Computed values

Crystal  Symmetry  System  Functional  Remark  Result  measured
CdIn$_{5}$  P4/mmm  -  PBEsol  -  volume per atom 24.8 Å3/atom  -
B$_{2}$Al$_{4}$P$_{5}$As  P3m1  biaxial ε$_{∥}$ = -0.75%, (0001) plane  HSE06  -  calculated energy band gap 1.12 eV  -
RuAgO$_{4}$  I-4  -  OFR2  -  net spin moment 0.14 Bohr magnetons per atom  -
Cd$_{2}$Zn$_{4}$S$_{2}$TeSe$_{3}$  C2  -  PBEsol  doubtful  mean electronic dielectric constant ε$_{∞}$ 7.529; static refractive index n(0) averaged over directions 2.744  -
strontium metagermanate  Pm-3m  external pressure of 10 GPa  r2SCAN  -  lowest optical-branch frequency at the BZ center (negative for an imaginary mode) 199.3 cm-1; mean electronic dielectric constant ε$_{∞}$ 4.067; static refractive index n(0) averaged over directions 2.017; refractive index difference n$_{e}$ − n$_{o}$ 0.000  -
CaMnCr4Se8  F-43m  -  HSE06  -  formation energy per atom -1.04 eV per atom  -
MgPtPd$_{2}$  P4/mmm  -  optB88-vdW  -  volume per atom 15.7 Å3/atom  -
Mg$_{3}$Pb$_{3}$Se$_{5}$Te  P3m1  -  HSE06  -  volume per atom 33.1 Å3/atom  -
Ti3Cu2  I4/mmm  -  HSE03  -  electronic density of states near the Fermi level (within about 0.2 eV) 0.835 states/eV per atom  -
ordered Cs$_{0.25}$K$_{0.75}$H  I4/mmm  biaxial ε$_{∥}$ = +1.6%, (001) plane  PET-OMat-S+D3(BJ) (machine-learned potential)  -  volume per atom 25.3 Å3/atom  -
beryllium peroxide  Pa-3  -  r2SCAN+D3(BJ)-ATM  -  lowest optical-branch frequency at the BZ center (negative for an imaginary mode) 361.1 cm-1; mean electronic dielectric constant ε$_{∞}$ 3.522; static refractive index n(0) averaged over directions 1.877; refractive index difference n$_{e}$ − n$_{o}$ 0.000  -
Ti$_{3}$Pt$_{3}$Ge$_{2}$Sn  I-4m2  -  HSE06  -  calculated min. direct gap 1.635 eV  -
zinc-blende ZnO  -  +4.5% uniaxial deformation along [001], cell otherwise fixed  LDA  -  calculated min. direct gap 0.520 eV  unstrained ZnO (zinc blende, F-43m): band gap 3.27 eV
Mg$_{3}$ZnGa$_{2}$Al$_{3}$  P-62m  -  SevenNet-0 (machine-learned potential)  -  formation energy per atom -0.10 eV per atom  -
ScYAlN3  P-3m1  -  r2SCAN+SOC  -  conduction-band effective mass 0.31 m₀  -
MgCeSn  I4/mmm  biaxial ε$_{∥}$ = +1%, (100) plane  LDA+SOC  -  electronic density of states near the Fermi level (within about 0.2 eV) 3.370 states/eV per atom; highest spin magnetic moment among all atomic sites 0.683 Bohr magnetons; maximum absolute site-resolved orbital moment m$_{orb}$ 0.834 Bohr magnetons  unstrained MgCeSn (Pnma): ordered moment 1.45 μB (for Ce, 2 K, neutron powder diffraction)